Calculations on H4SY2 (space group R-3m, No. 166) with DFT (LDA) (remark: without LO-TO splitting) yield a highest-frequency Γ mode without LO–TO splitting of 1292 cm^-1.

When LiI (Fm-3m) is measured, the highest zone-centre phonon is 144 cm⁻¹ (film, far-infrared transmission). With r2SCAN+D3(BJ), we obtain for lithium iodide (LiI) (space group P-3m1, No. 164) (remark: without LO-TO splitting) a highest-frequency Γ mode without LO–TO splitting of 297 cm^-1.

With DFT (r2SCAN), we obtain for Cu2CdSnS2Te2 (space group Fmm2) (remark: without LO-TO splitting) a highest-frequency Γ mode without LO–TO splitting of 293 cm^-1.

Calculations on InCl2Br (space group C2/m) (+4.5% shear strain between [010] and [001]) with rVV10 (remark: without LO-TO splitting) yield a highest-frequency Γ mode without LO–TO splitting of 264 cm^-1.

With PET-OMat-S (machine-learned potential), we obtain for Mn2InGa2 (space group Cmmm) (remark: not the ground state; without LO-TO splitting) a highest-frequency Γ mode without LO–TO splitting of 242 cm^-1.

With DFT (LDA), we obtain for krypton (Kr) (space group Pm-3n, No. 223) (3 GPa) (remark: without LO-TO splitting) a highest-frequency Γ mode without LO–TO splitting of 163 cm^-1.

Calculations on CSi2Sn5 (space group P3m1, No. 156) (4 GPa) with GFN1-xTB (tight binding) (remark: without LO-TO splitting) yield a highest-frequency Γ mode without LO–TO splitting of 800 cm^-1.

With vdW-DF-cx, we obtain for 1T-titanium disulfide (space group P-3m1, No. 164) (remark: without LO-TO splitting) a highest-frequency Γ mode without LO–TO splitting of 375 cm^-1.

Calculations on AuHfSn (space group F-43m, No. 216) with vdW-DF3-opt1 (remark: without LO-TO splitting) yield a highest-frequency Γ mode without LO–TO splitting of 148 cm^-1.

Calculations on Ge4PbS2SnTe4 (space group Cm, No. 8) (biaxial ε∥ = -1.5%, (001) plane) with DFT (PBEsol) (remark: without LO-TO splitting) yield a highest-frequency Γ mode without LO–TO splitting of 208 cm^-1.

Measurements on Mg2SiO4 (spinel, Fd-3m) find a highest zone-centre phonon of 837 cm⁻¹ (powder, micro-Raman). Calculations on Mg2SiO4 (space group P-3m1) with DFT (r2SCAN) (remark: without LO-TO splitting) yield a highest-frequency Γ mode without LO–TO splitting of 983 cm^-1.

With hybrid DFT (HSE06), we obtain for PbGe2Si5 (space group P3m1) (remark: without LO-TO splitting) a highest-frequency Γ mode without LO–TO splitting of 479 cm^-1.

Calculations on AuCuSr2 (space group Fm-3m, No. 225) with DFT (r2SCAN) (remark: without LO-TO splitting) yield a highest-frequency Γ mode without LO–TO splitting of 133 cm^-1.

With PET-OMat-S (machine-learned potential), we obtain for AlMoNi2 (space group P4/mmm, No. 123) ([110]–[001] shear strain: +4.5%) (remark: without LO-TO splitting) a highest-frequency Γ mode without LO–TO splitting of 336 cm^-1.

With DFT (PBEsol), we obtain for CdPbSe4Sn2 (space group C2/m, No. 12) (biaxial ε∥ = +1.5%, (010) plane) (remark: without LO-TO splitting) a highest-frequency Γ mode without LO–TO splitting of 148 cm^-1.

With DFT (PBEsol), we obtain for Ga2GeO4 (space group Ama2, No. 40) (biaxial ε∥ = +1%, (010) plane) (remark: without LO-TO splitting) a highest-frequency Γ mode without LO–TO splitting of 822 cm^-1.

Calculations on In3GaSbAs3 (space group Amm2) with PET-OMat-S (machine-learned potential) (remark: without LO-TO splitting) yield a highest-frequency Γ mode without LO–TO splitting of 218 cm^-1.

Calculations on barium triselenide (BaSe3) (space group C2/m, No. 12) with DFT (LDA) (remark: without LO-TO splitting) yield a highest-frequency Γ mode without LO–TO splitting of 171 cm^-1.

Calculations on B2Mo2Pt (space group Immm, No. 71) with MACE-MPA-0 (machine-learned potential) (remark: without LO-TO splitting) yield a highest-frequency Γ mode without LO–TO splitting of 712 cm^-1.

Calculations on dicobalt carbide (Co2C) (space group Pnnm, No. 58) (biaxial ε∥ = -0.75%, (001) plane) with PET-OMat-S (machine-learned potential) (remark: without LO-TO splitting) yield a highest-frequency Γ mode without LO–TO splitting of 672 cm^-1.

Calculations on B2Fe3Pd (space group Fmm2, No. 42) with DFT (r2SCAN) (remark: without LO-TO splitting) yield a highest-frequency Γ mode without LO–TO splitting of 497 cm^-1.

Calculations on KRhS2 (space group R-3m) with DFT (PBEsol) (remark: without LO-TO splitting) yield a highest-frequency Γ mode without LO–TO splitting of 324 cm^-1.

With hybrid DFT (HSE06), we obtain for AuInSn2 (space group P4mm, No. 99) (remark: without LO-TO splitting) a highest-frequency Γ mode without LO–TO splitting of 110 cm^-1.

With DFT (PBEsol), we obtain for Hg2Cd3S5 (space group R3m) (on the lattice of Hg2Zn3S5) (remark: without LO-TO splitting) a highest-frequency Γ mode without LO–TO splitting of 365 cm^-1.